Compound; Symmetry; System; lab value; Theory; Remark; Result
Cu3Se2; R32; +3.6% biaxial strain in the (0001) plane; -; PET-OMAD-S (machine-learned potential); -; "energy relative to the unstrained cell 10.58 meV/atom; mean in-plane stress, positive in tension 2.888 GPa"
InRu2Y3; P4/mmm, tetragonal; ε_[100] = +1%, uniaxial; -; DFT (r2SCAN); -; volume 22 Å³/atom
Sr2PdAl; R3m; -; -; DFT (r2SCAN); -; elastic Debye temperature 139.2 K
Ba2MnS3; Pnma; -; -; r2SCAN+rVV10; not the ground state; net magnetic moment 0.8 μB/atom
AgIn2Cl7; R-3m; -; -; DFT (r2SCAN); -; computed smallest direct gap 0.868 eV
Mn8VW3; P3m1, trigonal; (0001) biaxial strain, ε = -1.2%; -; DFT (r2SCAN); -; "density of states within about 0.4 eV of the Fermi level 1.277 states/eV per atom; energy relative to the unstrained cell 5.779 meV/atom; mean in-plane stress, positive in tension -6.362 GPa"
Co2Ta; Fd-3m, cubic; ε_[111] = -4.5%, uniaxial; -; PBEsol+DMFT; -; "largest lasting moment of a d shell in the paramagnet 0.297 μB; largest instantaneous moment of a d shell 1.478 μB; mass enhancement of the quasiparticles 1.364"
MoVTe4; P-3m1; -1% biaxial strain in the (0001) plane; -; r2SCAN+rVV10; -; volume 26 Å³/atom
CoZnKH6; P312, trigonal; -; -; DFT (PBEsol); -; "lowest optical phonon at the zone centre (negative if imaginary) 85.86 cm⁻¹; mean electronic relative permittivity 4.332; long-wavelength refractive index (mean over directions) 2.081"
MnAl3; P42/mnm; +0.8% biaxial strain in the (001) plane; -; DFT (r2SCAN); -; "density of states within about 0.4 eV of the Fermi level 0.187 states/eV per atom; spin polarisation near the Fermi level 22.40 %; largest spin moment on one atom 1.159 μB"
SiO2; Cc; +3% shear strain between [010] and [001]; unstrained SiO2 (P42/mnm): optical gap = 8.75 eV (single crystal, 290 K, optical absorption threshold); hybrid DFT (HSE06); -; "computed smallest direct gap 7.415 eV; energy relative to the unstrained cell 1.173 meV/atom; shear stress 0.808 GPa"
B2 W0.5Mo0.5; -; (001) biaxial strain, ε = +1%; -; DFT (r2SCAN); -; lowest optical phonon at the zone centre (negative if imaginary) 180.9 cm⁻¹
CSe2; P42/mnm, tetragonal; -; -; rMS-RPBEl; -; hole mass (harmonic mean over directions) 1.671 m_e
CrW2Se4Te2; P3m1, trigonal; -; -; GW (G0W0@PBE); -; computed smallest direct gap 0.778 eV
NpAlGa; P3m1; -; -; PET-OMat-S (machine-learned potential); -; bulk modulus 82 GPa
AlZn3La; I4mm, tetragonal; -; -; OFR2; -; density of states within about 0.2 eV of the Fermi level 0.427 states/eV per atom
CClF3; Cmc21; at 1.5 GPa; -; r2SCAN+rVV10; -; volume 14 Å³/atom
Hg3STe2; P3m1, trigonal; with the lattice vectors of Cd3STe2; -; DFT (PBEsol); -; bulk modulus 49 GPa
Mn2NbS6; C2/m, monoclinic; -; -; hybrid DFT (HSE06); -; "density of states within about 0.2 eV of the Fermi level 0.200 states/eV per atom; spin polarisation near the Fermi level 61.11 %; largest spin moment on one atom 3.553 μB"
FeCuS2; I-4, tetragonal; -; -; optB88-vdW; -; net magnetic moment 0.0 μB/atom
SnNi7; P-6m2, hexagonal; -; -; BLYP; -; computed band gap 0.0 eV
Ga2O3; Cmcm, orthorhombic; with the lattice vectors of Al2O3; unstrained Ga2O3 (β, C2/m): refractive index = 1.95 (at 589 nm); G0W0+BSE; -; refractive index at 589 nm with excitons 1.979
ordered Sn0.5Ge0.5Se0.5Te0.5; R3m, rhombohedral; +3% strain along the [0001] axis, no transverse cell relaxation; -; optB86b-vdW; -; computed smallest direct gap 0.445 eV
Ba3As2Sb; P-62m, hexagonal; (10-10) biaxial strain, ε = -2.4%; -; hybrid DFT (HSE06); -; volume 37 Å³/atom